Calculated properties

Sn2CuNiCo (space group #156) (+1% equibiaxial strain in (11-20)) was studied in vdW-DF-cx, where its calculated band gap equals 0.0 eV.

body-centered cubic metallic lithium (-1.2% uniaxial strain parallel to [001]) was studied in HSE06, where its calculated band gap equals 0.0 eV. Experiment gives unstrained Li (bcc, Im-3m) a band gap of 0 eV (a metal, no gap).

Within r²SCAN, Al6Zn3Zr2Hf (space group #12) is found to have a calculated band gap of 0.0 eV.

Within HSE06, SnMg2SiN4 (space group #121) is found to have a calculated band gap of 2.7 eV.

Al2In2NP3 (space group #38) (-4.5% equibiaxial strain in (001)) was studied in mBJ, where its calculated band gap equals 0.0 eV.

MgZr2Rh (space group P4mm) was studied in HSE12s, where its calculated band gap equals 0.0 eV.

Within HSE06, VNbZrN3 (space group #182) is found to have a calculated band gap of 0.0 eV.

Within HSE06, calcium difluoride (space group #225) (+1.5% uniaxial strain parallel to [110]) is found to have a calculated band gap of 9.4 eV. Measurements on unstrained CaF2 (Fm-3m) find a band gap of 12.0 eV.

Within HSE12, GaGe2P (space group #122) is found to have a calculated band gap of 1.3 eV.

Within HSE06, BaBe2As2 (space group I4/mmm) (on the lattice of BaBe2P2) is found to have a calculated band gap of 0.5 eV.

WMgSrBaO6 (space group #216) was studied in DD-r²SCANH, where its calculated band gap equals 5.1 eV.

Cu (space group Fm-3m) was studied in HISS, where its calculated band gap equals 0.0 eV. Experimentally, Cu (Fm-3m) has a band gap of 0 eV (a metal, no gap).